Calculated properties

[r2SCAN+rVV10] monoclinic Cu3 Pd9 Rb8 S16 [#8]: average volume per atom = 23.8 Å^3/atom
[AFQMC on cohesion (against r2SCAN)] trigonal Al1 O8 Rb1 Se2 [#147]: AFQMC correction to the cohesive energy = 0.00 eV/atom
[r²SCAN] TaCrC [R-3m]: total magnetic moment per atom = 0.00 μB per atom
[G0W0 from HSE06] monoclinic ordered In0.5Ga1.5O3 [#8]: min. Eg^dir (G0W0, HSE06 start) = 4.68 eV, Eg^dir − Eg (HSE06+G0W0) = 0.32 eV; vs expt.: In0.5Ga1.5O3 (alloy, monoclinic beta-Ga2O3 type (dominant), C2/m): band gap 4.55 eV (film)
[HSE06 fit to orders, Monte Carlo] tetragonal Mo2 O7 Y2 [#88], transition: Curie: Curie temperature from HSE06 energy mapping = 66 K
[r²SCAN] AcBiThO6 [Imm2]: average volume per atom = 14.8 Å^3/atom
[r2SCAN+rVV10] rhombohedral Ag1 S6 Sb2 Ta1 [#166]: mass density = 4.43 g cm⁻³, E_hull (compound itself excluded from the hull) = 182 meV atom⁻¹, cohesive energy (E_coh) = 3.94 eV/atom
[r²SCAN] monoclinic Ca2 Ge1 O6 Ti1 [#14]: average volume per atom = 10.8 Å^3/atom
[r²SCAN] monoclinic Al2 Li3 Mn1 Nb1 O7 [#7]: incompressibility = 151 GPa
[r²SCAN] hexagonal O2 Sr1(10-11) surface [#194]: E_vac − E_VBM = 3.46 eV
[a fit to the RPA's screening (on r2SCAN's bands)] monoclinic O8 Ti3 Zn2 [#4]: range-separation parameter = 1.30 Å⁻¹
[HSE06+D3] rhombohedral In2 Pt1 Te5 [#166]: average volume per atom = 26.3 Å^3/atom